DFT results

Compound & Space group & System & experiment & Functional & Remark & Result \\
\hline
GaAlO$_3$ & R3m, rhombohedral & two-dimensional crystal, 1L & GaAlO3 (alloy, R-3c): band gap 6.45 eV (film, XPS energy-loss onset) & DFT-PBEsol & - & calculated energy gap 1.54 eV \\
Tl6Al2Ga4S3Se9 & Cm & - & - & PBE+D3(BJ) & - & volume per atom 27.0 Å^3/atom \\
ZrTi$_3$S$_2$O$_6$ & C2/m, monoclinic & - & - & DFT-PBE & doubtful: the cell and its end members may not have kept one structure & ZrTi$_3$O$_8$–ZrTi$_3$S$_8$ mixing energy (Cmmm endmembers as reference) 178.4 meV/atom \\
HfZrSi$_2$ (100) surface & Pmn2$_1$, orthorhombic & 7.5 Å thick layer & - & DFT-PBE & doubtful & electronic DOS in a window of about ±0.2 eV centered on the Fermi energy 0.425 states/eV per atom \\
NbMoS$_3$Se & - & two-dimensional crystal & - & WC & - & electronic DOS in a window of about ±0.4 eV centered on the Fermi energy 0.456 states/eV per atom \\
K$_5$Sr$_2$Sb$_3$ & Fmmm, orthorhombic & - & - & DFT-PBE & - & calculated maximum bandgap in the neighbourhood of the Fermi energy 0.480 eV; calculated E$_{LUMO}$ − E$_{HOMO}$ 0.480 eV \\
Al2NP & R-3m & - & - & PET-OMat-S (machine-learned potential) & without LO-TO splitting & highest-frequency Γ mode without LO–TO splitting 473 1/cm \\
CoPd$_2$Ni & Pmm2, orthorhombic & - & - & DFT-PBEsol & - & bulk modulus B 211 GPa \\
YScN$_2$ & P4/mmm, tetragonal & - & - & DFT-PBE & - & elastic constant C$_{44}$ 139.1 GPa; VRH Poisson's ratio 0.197; speed of sound (longitudinal, polycrystalline) 8.333 km s⁻¹; polycrystalline transverse sound velocity 5.121 km s⁻¹; Debye temperature Θ$_D$ from the average sound velocity 711.5 K \\
Bi5SbSeTe8 & - & neutral Se-on-Te antisite (site 3 of 8) in a sheet, 30-atom cell & - & PBE+D3(BJ) & - & CBM depth below vacuum 4.50 eV \\
SnGeSeTe & Pm, monoclinic & two-dimensional crystal, 2-layer stack & - & DFT (LDA) & doubtful & CBM depth below vacuum 4.62 eV \\
lanthanum oxide iodide & P4/nmm, tetragonal & - & - & PBE+D3(BJ) & - & hole eff. mass (directional harmonic avg.) 0.648 mₑ \\
CrNi$_3$ (11-20) surface & P-6m2, hexagonal & 3.7 Å thick layer & - & DFT-PBEsol & - & electronic DOS in a window of about ±0.2 eV centered on the Fermi energy 1.637 states/eV per atom; spin polarization near E$_F$ -38.28 %; maximum local spin moment 0.715 μ_B \\
HfZrC$_2$ & R-3m, rhombohedral & - & - & DFT-r2SCAN & - & electronic DOS in a window of about ±0.4 eV centered on the Fermi energy 0.139 states/eV per atom \\
BaCa$_2$Sb$_2$ (11-20) surface & P-3m1, trigonal & 5.1 Å thick layer & - & HSE06@PBE & - & ionisation energy 3.95 eV \\
YScInN3 & Pmmm & neutral Y interstitial, 24-atom cell, from the pure elements & - & SevenNet-l3i5+D3(BJ) (machine-learned potential) & - & formation energy E$_f$ 5.45 eV \\
C14 HfAl$_2$ (10-10) surface & P6$_3$/mmc, hexagonal & 9.0 Å thick layer & - & DFT (LDA) & doubtful: it includes the strain energy of another functional's geometry & γ$_{surf}$ 1.93 J m-2 \\
GeSi2 & Imm2 & - & - & MACE-MPA-0 (machine-learned potential) & - & volume per atom 21.3 Å^3/atom \\
Fe$_2$CoNi & P4/mmm, tetragonal & - & - & DFT-PBEsol & - & lowest zone-centre optic mode frequency (negative when imaginary) 190.3 1/cm \\
ScGaF$_6$ & R-3, rhombohedral & - & - & DFT-PBE & - & bulk modulus B 20 GPa \\
HfTa$_2$C$_3$ (001) surface & I4/mmm, tetragonal & 20.2 Å thick layer & - & vdW-DF-cx & - & vacuum work function 3.76 eV \\
HfTa$_3$C$_4$ & P-43m, cubic & - & - & MS2 & doubtful: it includes the strain energy of another functional's geometry & HfC–TaC mixing energy (F-43m endmembers as reference) -22.50 meV/atom \\
CdHgTe$_2$ & P-4m2, tetragonal & - & - & PBE+D3 & - & calculated E$_{LUMO}$ − E$_{HOMO}$ 0.102 eV \\
zirconium titanate (100) surface & Pmma, orthorhombic & 5.8 Å thick layer & bulk ZrTiO4 (alloy, Pbcn): band gap 3.65 eV (diffuse reflectance at room temperature) & RPBE & - & calculated energy gap 2.24 eV \\